First-principles data

compound  symmetry  system  theory  remark  result  measured
CoAgCu  P3m1  Mn substituting for Co, 25% Mn  DFT (PBEsol)  not the ground state  a-axis length 2.651 Å; unit cell dimension c 6.497 Å; mean dopant-site bond length (CN = 12) 2.645 Å; change in average atomic volume 1.565 %  -
GaAlSb2  P-4m2, #115  Si_Ga defect, 1 in 8  DFT-LDA  -  a-axis length 4.319 Å; unit cell dimension c 6.103 Å; mean dopant-site bond length (CN = 4) 2.628 Å; change in average atomic volume 0.546 %  -
Si3CGe2  Cm, #8  Al_Si defect (site 2 of 6), 1 in 18  DFT (PBE)  -  a-axis length 16.01 Å; length of lattice vector b 3.589 Å; unit cell dimension c 7.420 Å; average distance from the dopant site to its nearest neighbor 2.021 Å; change in average atomic volume 0.148 %  -
TaNbGa6  C2/m  -  DFT (PBE)  -  a-axis length 9.580 Å; length of lattice vector b 3.833 Å; unit cell dimension c 7.666 Å; theoretical density 8.912 g/cc; average nearest-neighbour interatomic distance 2.708 Å; β (conventional cell) 113.6 degrees  -
Al3NO3  R-3m, #166  C_N defect, 1 in 4  DFT (PBEsol)  -  a-axis length 5.641 Å; unit cell dimension c 14.17 Å; mean dopant-site bond length (CN = 4) 1.964 Å; change in average atomic volume 1.362 %  -
Mg3NH3  Pm-3m  Li substituting for Mg, 1 in 12  DFT (PBEsol)  -  a-axis length 4.181 Å; mean dopant-site bond length (CN = 6) 2.131 Å; change in average atomic volume -0.576 %  -
Si2P2O  Cmc21  -  DFT (PBE)  -  a-axis length 10.09 Å; length of lattice vector b 6.368 Å; unit cell dimension c 5.907 Å; theoretical density 2.348 g/cc; average nearest-neighbour interatomic distance 1.896 Å; shortest nearest-neighbor distance 1.673 Å  -
Hf2N2S  P63/mmc, #194  -  DFT (PBEsol)  -  a-axis length 3.557 Å; unit cell dimension c 12.63 Å  -
monteponite (cadmium(II) oxide)  -  -  r2SCAN meta-GGA  -  a-axis length 4.724 Å; theoretical density 8.088 g/cc; average nearest-neighbour interatomic distance 2.362 Å; shortest nearest-neighbor distance 2.362 Å  a = 4.694 Å (298 K), density = 8150 kg/m³ (cubic, 298 K)
KIr4O8  I4/m, #87  -  DFT (PBE)  -  a-axis length 10.08 Å; unit cell dimension c 3.213 Å  a = 10.049, c = 3.15 Å (110 K, diffraction)
1T-vanadium ditelluride  P-3m1, #164  -  r²SCAN+D3(BJ)  -  a-axis length 3.697 Å; unit cell dimension c 6.492 Å; theoretical density 6.617 g/cc; average nearest-neighbour interatomic distance 2.709 Å; average layer-to-layer distance 6.492 Å  a = 3.689, c = 6.405 Å (CdI2 type)
Zr3Cu4Si2  P31m, #157  In_Si defect, 1 in 6  DFT (PBE)  -  a-axis length 6.429 Å; unit cell dimension c 4.039 Å; mean dopant-site bond length (CN = 3) 2.606 Å; change in average atomic volume 2.469 %  -
Y2GaAlN4  P2/m, #10  Pb_Ga defect, 1 in 4  DFT (PBEsol)  -  a-axis length 5.477 Å; length of lattice vector b 3.266 Å; unit cell dimension c 5.630 Å; mean dopant-site bond length (CN = 6) 2.320 Å; change in average atomic volume 2.691 %  -
LiBiO3  R-3  -  DFT (PBE)  -  a-axis length 5.534 Å; unit cell dimension c 14.76 Å; theoretical density 6.716 g/cc; average nearest-neighbour interatomic distance 2.116 Å; mean Bi–neighbor distance (6 nearest neighbors) 2.151 Å  -
V2TaMoSi4  Pmm2, #25  -  DFT (PBEsol)  -  a-axis length 3.040 Å; length of lattice vector b 7.771 Å; unit cell dimension c 4.726 Å  -
SnSi3Ge4  P3m1  Al substituting for Si (next to 3 Ge and 1 Si), 1 in 12  DFT (PBE)  -  a-axis length 4.056 Å; unit cell dimension c 13.46 Å; mean dopant-site bond length (CN = 4) 2.463 Å; change in average atomic volume 0.437 %  -